DFT-r2SCAN run on monoclinic O4 Sr2 Ti1 (space group No. 11) finished: volume per atom = 17 Å³/atom [measured: O4 Sr2 Ti1 (I4/mmm): volume 13.58 Å³/atom (diffraction)]
DFT-r2SCAN run on EuTiO3Br (space group C2/m) finished: volume per atom = 16 Å³/atom